With r2SCAN, we obtain for monoclinic Ca₄Sn₂S₃O₅ in Pm (+1% (001) biaxial strain, out-of-plane dimension fixed) a calculated lowest direct bandgap of 1.183 eV.
Calculations on trigonal NbSn₂SSe₅ in P3m1 with rev-vdW-DF2 (remark: doubtful) yield a unit cell dimension c of 18.23 Å.
Calculations on trigonal ZrPt₂Se₄Te₂ in P3m1 with r²SCAN+rVV10 yield a calculated VBM–CBM gap of 0.0 eV.
Calculations on monoclinic Ga₄AlBP₄Sb₂ in Cm with PBEsol yield a calculated VBM–CBM gap of 0.8 eV.
With rVV10, we obtain for Hf4VSSe9 in P3m1 (on the lattice of Hf4ZrSSe9) a DOS within ~0.4 eV of EF of 0.274 states/eV per atom, a spin polarisation near the Fermi level of 64.14 % and a largest single-site spin moment (m_max) of 1.400 μ_B.
With AM05, we obtain for rhombohedral SrZnO₂ in R-3m (biaxially strained by +2% in the (10-10) plane) a calculated lowest direct bandgap of 2.894 eV. In the lab, SrZnO2 (Pnma) shows a band gap of 3.95 eV (nanostructure, optical absorption edge).
With r2SCAN, we obtain for tetragonal FeGa₃ in P4₂/mnm (sheared by +2.25% between the [100] and [001] axes) a calculated VBM–CBM gap of 0.6 eV.
With MS0, we obtain for monoclinic C₂H₆Hg in P2₁/c (at 2 GPa) (remark: doubtful) a me* of 1.32 m₀.
Calculations on cubic WZn₆ in Fm-3m with PET-OMAD-S (machine-learned potential) (remark: without LO-TO splitting) yield a highest Γ-point phonon frequency of 234 cm^-1.
With r2SCAN, we obtain for orthorhombic Co₂BC₃ in Fmmm (remark: doubtful) a cell volume per atom of 8 Å³ per atom.
With MACE-MPA-0 (machine-learned potential), we obtain for Ru2Pt2Ni5 in C2/m a ΔEf of 0.0 eV/atom.
With DD-r²SCANH, we obtain for monoclinic SrHOCl in C2/m a calculated VBM–CBM gap of 8.3 eV.